Computed values

Compound & Symmetry & System & observed & Theory & Cell volume per atom [Å³ per atom] \\
\hline
Rb2MgSiS4 & I-42m & - & - & DFT (PBEsol) & 25 \\
Br6 K2 La1 Rb1 & R3, #146 & - & - & optB88-vdW & 40 \\
Au$_{4}$AgSn$_{3}$ & Pmm2, No. 25 & -1% [001] uniaxial strain & - & DFT (PBEsol) & 22 \\
Sb$_{2}$OSTe & C2/m, No. 12 & - & - & rVV10 & 26 \\
In$_{3}$Al$_{3}$P$_{5}$As & P3m1, No. 156 & - & - & DFT (PBEsol) & 23 \\
zinc-blende ZnS & - & -1% [001] uniaxial strain & unstrained ZnS (F-43m): volume = 19.09 Å³/atom (diffraction) & DFT (PBEsol) & 19 \\
beta-Nb2N & P-31m & - & - & rMS-RPBEl & 13 \\
ScZrZn2 & Amm2 & - & - & PET-OMAD-S (machine-learned potential) & 18 \\
PdPt$_{2}$Sb$_{2}$ & R$\bar{3}$m, No. 166 & +1% [1$\bar{1}$00] uniaxial strain & - & r2SCAN meta-GGA & 20 \\
LaNi$_{2}$P$_{2}$ & I4/mmm, No. 139 & - & volume = 15.47 Å³/atom (diffraction) & HSE06 hybrid DFT & 15 \\
Sr$_{2}$PdTeO$_{6}$ & C2/m, No. 12 & - & - & DFT (PBEsol) & 14 \\
ScNi$_{4}$Cu & F$\bar{4}$3m, No. 216 & - & - & DFT (PBEsol) & 12 \\
HfSnO$_{4}$ & Cmmm, No. 65 & (100)-plane biaxial strain: -2.25% & - & r2SCAN meta-GGA & 12 \\
AlScN2 & C2/m & - & - & SevenNet-l3i5 (machine-learned potential) & 10 \\
Mg3BN3 & P4/mmm & -1% uniaxial strain along [001] & unstrained Mg3BN3 (P63/mmc): volume = 12.46 Å³/atom (diffraction) & r2SCAN meta-GGA & 11 \\
PtGeSi & P4/nmm & - & - & DFT (PBEsol) & 17 \\
NaGdSe2 & R-3m & - & - & BLYP+U & 28 \\
ZnCd$_{2}$S$_{2}$Te & Cm, No. 8 & - & - & MACE-MPA-0 (machine-learned potential) & 27 \\
Ca$_{3}$Cu$_{2}$ & Immm, No. 71 & - & - & r2SCAN meta-GGA & 27 \\
NiAlGe & F$\bar{4}$3m, No. 216 & under 16 GPa pressure & - & DFT (PBEsol) & 13 \\
Y$_{3}$PdIn$_{2}$ & P$\bar{3}$m1, No. 164 & - & - & HSE12s & 25 \\
ordered Cd$_{0.25}$Zn$_{0.75}$Se$_{0.5}$Te$_{0.5}$ & Cm, No. 8 & (001)-plane biaxial strain: +3.6% & - & DFT (PBEsol) & 27 \\
Zn$_{2}$Al$_{2}$O$_{5}$ & Ima2, No. 46 & - & - & r2SCAN+D3(BJ) & 10 \\
V$_{2}$Re & P$\bar{3}$m1, No. 164 & - & - & PET-MAD-S 1.6 (machine-learned potential) & 14 \\
tungsten(IV) oxide (WO$_{2}$) & R3m, No. 160 & - & WO2 (P21/c): volume = 11.09 Å³/atom (diffraction) & vdW-DF2 & 12 \\
ZrCoAs & F$\bar{4}$3m, No. 216 & (001)-plane biaxial strain: -2.4% & - & DFT (PBEsol) & 16 \\
CaAuAl & P4/nmm, No. 129 & - & - & DFT-LDA & 21 \\
RuCo2Al3 & P4/mmm & - & - & DFT (PBEsol) & 12 \\
Zr$_{3}$VRu$_{4}$ & Im$\bar{3}$m, No. 229 & - & - & SevenNet-0 (machine-learned potential) & 17 \\
Lu3FeSb & Pm-3m & - & - & PET-OMat-S (machine-learned potential) & 25 \\
Ga$_{5}$N$_{3}$As$_{2}$ & R3m, No. 160 & (10$\bar{1}$0)-plane biaxial strain: +1% & - & r2SCAN meta-GGA & 16 \\
InAl2NAs2 & Cm & - & - & r2SCAN meta-GGA & 19 \\